First-principles data

formula, symmetry, method, formation energy [eV per atom], lab value
SnPbTe2, R-3m, r²SCAN+rVV10, -0.38, -
Ti3SiO, Cmcm, DFT (r2SCAN), -1.60, -
MgB2C6, F222, DFT (r2SCAN), -0.06, -
TaCN3, P-6m2, r²SCAN+rVV10, -0.47, -
HfAl2S5, Cmc21, r²SCAN+rVV10, -1.41, -
AgReO4, F-43m, DFT (r2SCAN), -1.33, AgReO4 (I41/a): formation enthalpy -735.8 kJ/mol (evaluated thermochemical data)
WSnTiO7, P21, r²SCAN+rVV10, -2.51, -
CoRuO5B, P-3, r²SCAN+U, -1.61, -